Simulation summary

Ba₂AgCuAs₂ (P6̄m2)
functional: DFT-HSE06
mean atomic volume: 26.8 Å3/atom

Sc₄HfTiIn₆ (I4/mmm), (001) biaxial strain, ε = +1.5%
functional: DFT-HSE06
remark: doubtful
mean atomic volume: 22.1 Å3/atom

InAl₃P₃As (P3m1)
functional: MACE-MPA-0 (machine-learned potential)
mean atomic volume: 22.8 Å3/atom

Pb₄CdSe₂Te₃ (R3m)
functional: DFT-HSE06
mean atomic volume: 31.0 Å3/atom

InGa₅P₃As₃ (P3m1)
functional: r²SCAN+SOC
mean atomic volume: 22.4 Å3/atom

Cr₂Co (Fd3̄m), (111) biaxial strain, ε = -0.5%
functional: MEAM (force field)
mean atomic volume: 12.7 Å3/atom

ScInAl₂N₄ (R3̄m), at 7.5 GPa
functional: SOGGA
mean atomic volume: 9.7 Å3/atom

CaRhGa₃ (I4mm)
functional: PET-OMAD-S (machine-learned potential)
mean atomic volume: 18.8 Å3/atom

Nb₂V₃Al (R3̄m), (112̄0) biaxial strain, ε = +2.4%
functional: r²SCAN+SOC
mean atomic volume: 15.5 Å3/atom

InAlGa2P3As (Pm)
functional: PBEsol+D3
mean atomic volume: 21.9 Å3/atom

As2OS2 (P1)
functional: rVV10
mean atomic volume: 21.1 Å3/atom

CaCd₂P₂ (P3̄m1)
functional: vdW-DF-cx
mean atomic volume: 22.0 Å3/atom
measured: volume 22.28 Å³/atom (diffraction)

Mg2Si (Fm-3m), at 1.5 GPa
functional: HSE12s
mean atomic volume: 20.6 Å3/atom
measured: Mg2Si (Fm-3m) at ambient pressure: volume 21.22 Å³/atom (diffraction)

PtTa2S4Se2 (C2/m)
functional: HSE06+D3(BJ)
mean atomic volume: 18.9 Å3/atom

bcc Au
functional: DFT (LDA)
mean atomic volume: 16.7 Å3/atom
measured: Au (Fm-3m): volume 16.96 Å³/atom (diffraction)

Ta2AlW6Ti3 (Imm2)
functional: r²SCAN+SOC
mean atomic volume: 16.3 Å3/atom

NaIrTe₂ (P6₃/mmc), (0001) biaxial strain, ε = +1.5%
functional: DFT-PBEsol
mean atomic volume: 26.1 Å3/atom

La₂Ru₂SiGe (Imma)
functional: DFT-HSE06
mean atomic volume: 21.8 Å3/atom

Au₂SbSn (Pm)
functional: MACE-MPA-0 (machine-learned potential)
mean atomic volume: 23.0 Å3/atom

SrPb₂Br₅Cl (Cm)
functional: r²SCAN+rVV10
mean atomic volume: 33.4 Å3/atom

Au₃Cu (I4/mmm)
functional: PET-OMAD-S (machine-learned potential)
mean atomic volume: 15.7 Å3/atom
measured: Au3Cu (Pm-3m): volume 15.76 Å³/atom (diffraction)

TiCu₂Ga (F4̄3m)
functional: DFT-PBEsol
mean atomic volume: 13.2 Å3/atom

BaIn₂O₂ (I4₁/amd)
functional: DFT-HSE06
mean atomic volume: 23.8 Å3/atom

P3Cl (Cmc21)
functional: HSE06+D3(BJ)
mean atomic volume: 18.8 Å3/atom

BaPbZr2O6 (Imm2)
functional: MS-B86bl
mean atomic volume: 15.1 Å3/atom

Ta₂W₂Mo (I4mm), +3% strain applied along the [100] axis
functional: DFT-r2SCAN
mean atomic volume: 16.8 Å3/atom

NaAuTe (F-43m)
functional: mBEEF
mean atomic volume: 24.0 Å3/atom
measured: NaAuTe (P63/mmc): volume 25.54 Å³/atom (diffraction)

Si₃C (R3m), at 7.5 GPa
functional: DFT-r2SCAN
remark: doubtful: the k-mesh, or the interpolation on it, may be too coarse
mean atomic volume: 13.6 Å3/atom

rutile SnO2 (P42/mnm), +0.75% biaxial strain in the (100) plane
functional: HISS
mean atomic volume: 11.8 Å3/atom
measured: unstrained SnO2 (P42/mnm): volume 11.92 Å³/atom (diffraction)

Cu5SnSb (P4/mmm)
functional: vdW-DF3-opt1
mean atomic volume: 15.5 Å3/atom

Sr₂Lu₂Cu₂Se₃S₃ (Cm), -1.5% strain applied along the [010] axis
functional: DFT-r2SCAN
mean atomic volume: 22.3 Å3/atom

SnSi3Ge4 (P3m1), at 1.5 GPa
functional: CHGNet 0.3.0 (machine-learned potential)
mean atomic volume: 23.2 Å3/atom